| compound | space group | functional | remark | result | observed |
|---|---|---|---|---|---|
| hexagonal La2O3 | P-3m1 | PET-OMAD-S (machine-learned potential) | doubtful: it relaxed to a cell whose proportions differ from the given one's by over 8% | bulk elastic modulus 148 GPa | bulk modulus 102 GPa (powder, high-pressure X-ray diffraction) |
| MgMnCr4Se8 | F-43m, #216 | mBEEF | - | calculated energy gap 0.88 eV | - |